Gd2Mo2O7 (Fd-3m): theory against experiment

Lattice constant a
- calculated, GGA-PBEsol: 10.29 Å
- measured: 10.348 Å (300 K, neutron powder diffraction)
- measured: 10.366 Å (cubic pyrochlore, powder, 300 K, X-ray diffraction)

Net moment
- calculated, SCAN: 1.636 μB/atom
- calculated, GGA-PBEsol: 1.636 μB/atom
- calculated, WC: 1.636 μB/atom
- measured: 1.436 μB (saturation moment per atom, cubic pyrochlore, powder, 2.5 K, magnetisation)

Bulk modulus
- calculated, r²SCAN: 199 GPa
- measured: 151.8 GPa (powder, 295 K, synchrotron XRD in a diamond anvil cell)